DFT results

Mg7PbSe6Te2 (space group Amm2), +1.2% uniaxial strain along [001]
functional: PBE+D3(BJ)
volume per atom: 30 Å^3/atom

EuPt2S3 (space group P41212)
functional: PBE+U
volume per atom: 23 Å^3/atom

rock-salt ZrN (space group Fm-3m), +3% biaxial strain in the (001) plane
functional: LDA
volume per atom: 12 Å^3/atom
observed: unstrained ZrN (Fm-3m): volume = 11.99 Å³/atom (diffraction)

trigonal HfTi₂Mo₃N₆ (space group P3m1), +1.6% biaxial strain in the (0001) plane, other dimensions held
functional: PET-OMAD-S (machine-learned potential)
strain energy: 9.592 meV per atom
average in-plane stress (tensile positive): 9.254 GPa

eitelite Na₂MgC₂O₆
functional: PBEsol
relative permittivity ε_r (electronic contribution, averaged over directions): 2.525
n_∞ (orientational average): 1.589
extraordinary minus ordinary refractive index: -0.167
observed: refractive index = 1.605 (eitelite, at 589 nm, in the basal plane)

monoclinic Sc₃InAlN₅ (space group Cm)
functional: r2SCAN+rVV10
remark: doubtful: it includes the strain energy of another functional's geometry
enthalpy of formation: -1.6 eV atom⁻¹

monoclinic YScIn₂N₄ (space group P2/m), +0.5% uniaxial strain along [100]
functional: MACE-MPA-0 (machine-learned potential)
strain energy: 0.177 meV per atom
tension-positive uniaxial stress: 0.871 GPa

monoclinic HfTiO₄ (space group C2/m)
functional: HSE06
calculated lowest direct bandgap: 4.556 eV

tetragonal SnCdS₂ (space group P4/mmm)
functional: rVV10
volume per atom: 23 Å^3/atom

hexagonal TaMoTe₄ (space group P6̄m2), +2.4% biaxial strain in the (0001) plane, other dimensions held
functional: rev-vdW-DF2
density of states within about 0.2 eV of the Fermi energy: 0.535 states/eV per atom
average in-plane stress (tensile positive): 3.252 GPa

Y5Si3 (space group P63/mcm)
functional: r²SCAN
lattice parameter along the a axis: 8.454 Å
c-axis length: 6.398 Å
density: 4.435 g/cm^3
average distance from each atom to its closest neighbor: 2.945 Å
shortest Y nearest-neighbour distance: 2.909 Å
longest Y bond length in the first coordination shell: 3.805 Å
observed: a = 8.4, c = 6.3 Å (D8_8), density = 4.46 g/cm³ (Mn5Si3 type)

orthorhombic Ag₃Zn₃CdSn (space group Pmm2), -0.8% biaxial strain in the (100) plane
functional: PBEsol
calculated bandgap: 0.0 eV

α-WP₂, at 3 GPa
functional: r²SCAN
longest P bond length in the first coordination shell: 2.741 Å
ΔV/V_0: -1.497 %

hexagonal FeVN₂Cl₂ (space group P6̄m2)
functional: rev-vdW-DF2
net spin moment: 0.7 μB per atom

cubic BaSrHfSnO₆ (space group F4̄3m)
functional: SevenNet-l3i5 (machine-learned potential)
enthalpy of formation: -2.8 eV atom⁻¹

SnSiS4 (space group C2)
functional: PBEsol+D3
remark: doubtful: it relaxed to a cell whose proportions differ from the given one's by over 8%
enthalpy of formation: -0.6 eV atom⁻¹

tetragonal CoPtAl₂ (space group P4/mmm), at 6 GPa
functional: PBEsol
density of states within about 0.2 eV of the Fermi energy: 0.395 states/eV per atom
Fermi-surface average of v_F: 5.578 10⁵ m/s
spin polarization ratio near the Fermi energy: 10.53 %
largest on-site spin moment: 0.700 μ_B

NiAs-type TiAs, +0.8% biaxial strain in the (0001) plane
functional: r²SCAN
strain along the (0001) plane normal: -0.744 %

orthorhombic CdIn₂Te₄ (space group Ama2)
functional: r²SCAN
volume per atom: 36 Å^3/atom
observed: CdIn2Te4 (I-4): volume = 34.10 Å³/atom (diffraction)

rhombohedral HgCd₄S₅ (space group R3m)
functional: Stillinger-Weber (force field)
elastic stiffness coefficient c44: 34.49 GPa
VRH Poisson's ratio: 0.249
longitudinal acoustic velocity (polycrystalline average): 4.565 km/s
S-wave velocity of the polycrystalline material: 2.638 km/s
θ_D from elastic constants: 298.6 K

Sc3AlN4 (space group R-3m), -0.8% uniaxial strain along [0001]
functional: PBEsol
lattice parameter along the a axis: 3.104 Å
c-axis length: 59.93 Å
density: 4.340 g/cm^3
average distance from each atom to its closest neighbor: 2.173 Å
shortest Al nearest-neighbour distance: 2.110 Å
longest Al bond length in the first coordination shell: 2.112 Å

tetragonal IrRhAl₂ (space group P4/mmm), +1% biaxial strain in the (001) plane
functional: r²SCAN
lattice parameter along the a axis: 3.014 Å
c-axis length: 5.930 Å
density: 10.76 g/cm^3
average distance from each atom to its closest neighbor: 2.592 Å
shortest Ir nearest-neighbour distance: 2.606 Å
longest Ir bond length in the first coordination shell: 2.606 Å

Cd2Zn3Se4Te (space group Imm2), +3% biaxial strain in the (001) plane
functional: PBE
calculated lowest direct bandgap: 0.512 eV

trigonal InAuNiSn (space group P3m1)
functional: PBEsol
lattice parameter along the a axis: 4.127 Å
c-axis length: 5.207 Å
density: 10.58 g/cm^3
average distance from each atom to its closest neighbor: 2.612 Å

GeSSe, 2D slab, on the lattice of SnSSe
functional: PBE
remark: without LO-TO splitting
top zone-centre optical mode: 314 cm⁻¹

shandite-type Pd₃Pb₂S₂, -1% uniaxial strain along [11-20]
functional: PBE
strain energy: 0.331 meV per atom
tension-positive uniaxial stress: -0.471 GPa

Cr (space group Fm-3m)
functional: PBEsol
density of states within about 0.2 eV of the Fermi energy: 1.768 states/eV per atom
Fermi-surface average of v_F: 3.374 10⁵ m/s

LuMn2Si2 (space group I4/mmm)
functional: r²SCAN
enthalpy of formation: -0.6 eV atom⁻¹

cubic PbRuO₃ (space group Pm3̄m)
functional: SevenNet-0 (machine-learned potential)
enthalpy of formation: -0.9 eV atom⁻¹

TlI, 2D slab
functional: LDA
harmonic mean of the directional hole effective masses: 0.253 mₑ

monoclinic InSe, +1.5% biaxial strain in the (010) plane
functional: PET-OMAD-S+D3(BJ) (machine-learned potential)
lowest q = 0 optical phonon frequency ν_opt (minus sign if imaginary): 41.52 cm⁻¹

D8m W₅Si₃, +2% uniaxial strain along [001]
functional: PET-OMAD-S (machine-learned potential)
strain energy: 5.102 meV per atom
tension-positive uniaxial stress: 5.587 GPa